{"formula": "Hf3S2SeTe3", "sg": "R3", "xc": "rVV10", "a-axis lattice constant [angstrom]": 6.672, "cell parameter along the c axis [angstrom]": 19.30, "crystallographic density Dx [g/cc]": 7.106, "mean nearest-neighbour (NN) spacing [angstrom]": 2.696}
{"formula": "Ag2HgSiSTe3", "sg": "Cm", "xc": "r2SCAN", "remark": "without LO-TO splitting", "ω_max(Γ) [cm-1]": 519}
{"formula": "Ga3AlN4", "sg": "R3m", "case": "uniaxial strain ε = +0.8% along [11-20]", "xc": "r2SCAN", "strain energy per atom [meV atom⁻¹]": 0.671, "σ (uniaxial, tension positive) [GPa]": 2.405}
{"formula": "ZnAl2SnN4", "sg": "I-4", "xc": "mBJ", "harmonic average of the effective mass of holes over crystal directions [m₀]": 0.816}
{"formula": "TiNbRu2", "sg": "Fm-3m", "xc": "LDA", "remark": "doubtful", "DOS within ~0.2 eV of EF [states/eV per atom]": 0.927}
{"formula": "Co2AlGe", "sg": "P4/mmm", "xc": "PBEsol", "elastic tensor component C12 [GPa]": 107.1, "elastic tensor component C13 [GPa]": 156.2, "elastic tensor component C33 [GPa]": 285.7, "elastic tensor component C44 [GPa]": 109.1, "maximum local spin moment [μ_B]": 0.622, "Poisson's ratio (Voigt–Reuss–Hill average)": 0.302}
{"formula": "NaGaGeO4", "sg": "I-4", "xc": "PET-OMAD-S (machine-learned potential)", "remark": "without LO-TO splitting", "ω_max(Γ) [cm-1]": 809}
{"formula": "Sr2GaPO6", "sg": "Fm-3m", "xc": "PBEsol", "Debye temperature (elastic) [K]": 684.4}
{"formula": "Mo2RhC", "sg": "P6_3/mmc", "xc": "LDA", "DOS within ~0.2 eV of EF [states/eV per atom]": 0.712}
{"formula": "La2In3AgS8", "sg": "Imm2", "xc": "PBEsol", "enthalpy of formation [eV per atom]": -1.02}
{"formula": "In3Al2P3As2", "sg": "R3m", "case": "6 GPa", "xc": "PBE0", "wavenumber of the lowest-lying optical phonon at the Brillouin zone centre (negative if imaginary) [cm-1]": 35.34}
{"formula": "Co3NiV2Si6", "sg": "Fmm2", "xc": "LDA", "remark": "doubtful: it includes the strain energy of another functional's geometry", "enthalpy of formation [eV per atom]": -0.49}
{"formula": "SiGe", "sg": "Imm2", "case": "-2.4% biaxial strain parallel to (001)", "xc": "GW (G₀W₀@r2SCAN)", "computed minimum vertical band gap [eV]": 1.148}
{"formula": "CdZn2SeTe2", "sg": "I-4m2", "xc": "HSEsol", "computed minimum vertical band gap [eV]": 1.604}
{"formula": "Si3GeS8", "sg": "I-42m", "xc": "MACE-MPA-0+D3(BJ) (machine-learned potential)", "enthalpy of formation [eV per atom]": -0.61}
{"formula": "Cu2InAlS4", "sg": "I-42m", "case": "uniaxial strain ε = -4.5% along [001]", "xc": "r2SCAN+D3(BJ)-ATM", "computed Eg [eV]": 0.88}
{"formula": "PtAg2Au", "sg": "P4/mmm", "xc": "HSE12", "computed Eg [eV]": 0.00}
{"formula": "CsK3GaI5", "sg": "P1", "xc": "PET-MAD-S 1.6 (machine-learned potential)", "enthalpy of formation [eV per atom]": -1.54}
{"formula": "TaNbAu3", "sg": "Cmcm", "xc": "HSE06", "DOS within ~0.4 eV of EF [states/eV per atom]": 0.528, "Nb2Au3–Ta2Au3 mixing energy (I4/mmm endmembers as reference) [meV atom⁻¹]": -4.858}
{"formula": "delta-WN", "xc": "vdW-DF2", "atomic volume [Å³/atom]": 11.1, "measured": "volume 10.23 Å³/atom (diffraction)"}
{"formula": "Ag2SiS3", "sg": "Cc", "case": "-3% uniaxial strain along [010], other dimensions held", "xc": "AM05", "strain energy per atom [meV atom⁻¹]": 6.123, "σ (uniaxial, tension positive) [GPa]": -3.143}
{"formula": "Cu2ZnIn2Se3S2", "sg": "Cm", "xc": "PBEsol", "wavenumber of the lowest-lying optical phonon at the Brillouin zone centre (negative if imaginary) [cm-1]": 41.60}
{"formula": "α-Cr2Zr", "xc": "PBEsol", "remark": "without LO-TO splitting", "ω_max(Γ) [cm-1]": 348}
{"formula": "Sr3Ta2O8", "sg": "R-3m", "xc": "r2SCAN", "wavenumber of the lowest-lying optical phonon at the Brillouin zone centre (negative if imaginary) [cm-1]": -101.9, "one-third of the trace of the high-frequency dielectric tensor": 3.334, "long-wavelength index of refraction (isotropic average)": 1.826, "extraordinary minus ordinary refractive index": 0.033}
{"formula": "C2NbMo3", "sg": "P-3m1", "xc": "HSE06", "atomic volume [Å³/atom]": 12.6}
{"formula": "Cr2RhAu5", "sg": "I4/mmm", "xc": "PET-OMat-S (machine-learned potential)", "B0 [GPa]": 123}
{"formula": "In2PSb", "sg": "R3m", "xc": "r2SCAN", "atomic volume [Å³/atom]": 30.3}
{"formula": "Ba2SeH2", "sg": "I4/mmm", "xc": "WC", "B0 [GPa]": 38}
{"formula": "Cd7S4Se3", "sg": "Imm2", "xc": "r2SCAN", "atomic volume [Å³/atom]": 26.8}
{"formula": "NaAgF2", "sg": "P63/mmc", "xc": "r2SCANh", "computed Eg [eV]": 2.99}
{"formula": "W3MoSe4Te4", "sg": "Pmm2", "xc": "HSE06", "remark": "doubtful", "harmonic average of the effective mass of holes over crystal directions [m₀]": 1.086}
{"formula": "Pt8Co2ZnHg", "sg": "I4/mmm", "xc": "PBEsol+DMFT", "largest long-lived d-shell local moment in the paramagnetic state [μ_B]": 1.684, "maximum instantaneous local moment of a d shell [μ_B]": 1.973, "m*/m_band": 3.073}